Computed values

DFT (PBE) predicts that Ba2Sr2MoRuO8 in Amm2 ((001) plane strained biaxially by +2%) has a longest distance from Mo to its first shell of neighbours of 2.050 Å and a strain normal to the (001) plane of -1.300 %. r2SCAN meta-GGA gives Cd2Ge2N3Cl3 in R3 a lattice constant a of 5.657 Å, a lattice constant c of 18.13 Å, a density of 5.142 g/cm³ and a mean distance to the nearest neighbour of 2.134 Å. PET-OMAD-S (machine-learned potential) predicts that Hf$_{3}$SnO$_{8}$ in #38 has a volume of 11.1 Å³ per atom. mBJ predicts that Mg$_{2}$SnGeN$_{4}$ in #7 (under biaxial strain of +2% in the (001) plane, other dimensions fixed) has a mean electron mass of 0.29 electron masses. PBE+D3(BJ) predicts that HfZrVTe$_{6}$ in #156 has a lattice constant a of 3.790 Å, a lattice constant c of 19.27 Å, a density of 7.526 g/cm³, a mean distance to the nearest neighbour of 2.814 Å, a shortest distance from Hf to its first shell of neighbours of 2.856 Å and a longest distance from Hf to its first shell of neighbours of 2.858 Å. DFT (PBE) predicts that B2 CoFe in Pm-3m has a bulk modulus of 191 GPa. In experiments on it, the bulk modulus is 188 GPa (300 K). PET-MAD-S 1.6 (machine-learned potential) predicts that In$_{4}$Al$_{2}$P$_{5}$As in #25 has a lowest optical phonon at the zone centre (negative if imaginary) of 48.73 cm⁻¹. PET-OMat-S (machine-learned potential) predicts that Si in #139 has a volume of 14.5 Å³ per atom. Experiment gives Si (Fd-3m) a volume of 20.02 Å³/atom (300 K, diffraction). DFT-LDA predicts that ZrTiGe$_{2}$ in #38 has an energy of formation of -0.61 eV per atom. DFT (PBEsol) predicts that GeSi$_{3}$O$_{8}$ in #47 (+0.8% (001) biaxial strain) has a hole mass (harmonic mean over directions) of 1.248 m_e, an energy relative to the unstrained cell of 2.331 meV/atom and a mean in-plane stress, positive in tension of 6.139 GPa. PET-OMAD-S (machine-learned potential) gives CuNi$_{4}$FeS$_{8}$ in #216 (under uniaxial strain of +2% in the [111] direction) a volume of 14.5 Å³ per atom. PET-MAD-S 1.6 (machine-learned potential) gives BaBr$_{2}$ in #225 (same cell size and shape as BaCl$_{2}$) a longitudinal speed of sound in a polycrystal of 3.650 km/s, a transverse speed of sound in a polycrystal of 1.513 km/s and an elastic Debye temperature of 159.0 K. HSE06@PBE gives Ba$_{5}$Cl$_{2}$Br$_{8}$ in #85 a calculated band gap of 5.54 eV. r2SCAN meta-GGA predicts that Ga$_{7}$Te$_{10}$ in #155 (under uniaxial strain of -2.4% in the [1-100] direction) has a calculated smallest direct gap of 1.137 eV. SevenNet-0 (machine-learned potential) predicts that TiTaC2 in R-3m (-0.5% biaxial strain in the (0001) plane) has an energy relative to the unstrained cell of 0.731 meV/atom and a mean in-plane stress, positive in tension of -2.173 GPa. r2SCAN meta-GGA predicts that NaMgAs in #129 (under uniaxial strain of -1% in the [100] direction) has a calculated band gap of 1.68 eV.